Computed values

When K5PH2 (space group P4/mmm) is calculated with PBE+D3(BJ), the atomic volume is 30.2 Å³/atom.

When In (space group Fm-3m) is calculated with DFT-PBE, the atomic volume is 27.0 Å³/atom. Measurements on In (I4/mmm) find a volume of 26.02 Å³/atom (diffraction).

We ran GFN1-xTB (tight binding) on graphite (C) (space group P6₃/mmc, #194) and found that its atomic volume is 8.5 Å³/atom. When it is measured, the volume is 8.82 Å³/atom (diffraction).

When ordered AlP₀.₅As₀.₅ (space group R3m, #160) (+1.5% (0001) biaxial strain) is calculated with DFT-PBEsol, the atomic volume is 22.1 Å³/atom.